Computed values

* tetragonal NiCoSi4 [I4_1/amd]: MACE-MPA-0 (machine-learned potential) volume 13.1 Å³ per atom
* cubic rhodium aluminide [Pm-3m], fixed NiAl cell: DFT-r2SCAN density of states within about 0.2 eV of the Fermi level 0.185 states/eV per atom, mean Fermi velocity 7.154 10⁵ m/s
* orthorhombic ordered Ca0.5Sr0.5ZrO3 [Cmmm]: DFT-PBE density 4.861 g/cm³, mean distance to the nearest neighbour 2.194 Å, lattice constant a 8.111 Å, lattice constant b 8.180 Å, lattice constant c 4.182 Å, shortest distance from Zr to another atom 2.091 Å
* trigonal ZnCd5S5Se [P3m1], P = 1 GPa: DFT-PBE (remark: without LO-TO splitting) highest zone-center phonon 292 cm⁻¹
* tetragonal ordered Mg0.75Zn0.25O [P4/mmm]: MACE-MPA-0+D3(BJ) (machine-learned potential) (remark: without LO-TO splitting) highest zone-center phonon 568 cm⁻¹
* monoclinic Ga7P4As2Sb [Cm]: GFN1-xTB (tight binding) elastic Debye temperature 318.1 K
* orthorhombic Ni2Pt2Pd [Imm2]: DFT (LDA) magnetic moment 0.38 μB per atom
* Sn4S5Se3 [R3m], -1.5% uniaxial strain along [1-100]: DFT-r2SCAN volume 24.8 Å³ per atom
* alpha-Bi2Rh, (001) biaxial strain, ε∥ = +3%, ε⊥ = 0: LAK density of states within about 0.4 eV of the Fermi level 0.343 states/eV per atom
* C14 Ni3W2Si, uniaxial strain ε = -0.5% along [0001]: DFT-PBE volume 12.3 Å³ per atom
* tetragonal lanthanum niobate, P = 9 GPa: r2SCAN+D3(BJ)-ATM calculated smallest direct gap 4.770 eV; vs observed: LaNbO4 (C2/c): optical gap = 4.35 eV (from a fit that allows for excitons, at an unstated temperature, by diffuse reflectance, on a powder)
* hexagonal Ru6ThLaB4 [P6/mmm], (10-10) biaxial strain, ε∥ = -3%, ε⊥ = 0: DFT (LDA) density of states within about 0.4 eV of the Fermi level 0.671 states/eV per atom
* TaIrSi2 [Pmn21]: DFT-PBE density of states within about 0.2 eV of the Fermi level 0.394 states/eV per atom
* orthorhombic CoMnF2Cl2 [Cmmm]: MACE-MPA-0 (machine-learned potential) lowest optical phonon at the zone centre (negative if imaginary) 81.92 cm⁻¹
* IrAsI, sheet, +1.5% biaxial strain in its plane: DFT-PBEsol density of states within about 0.2 eV of the Fermi level 0.846 states/eV per atom
* cubic boron nitride [F-43m], [111] axis strained by +3%, remaining dimensions unchanged: GFN1-xTB (tight binding) (remark: without LO-TO splitting) highest zone-center phonon 995 cm⁻¹; vs observed: unstrained BN (F-43m): highest zone-centre phonon = 1054 cm⁻¹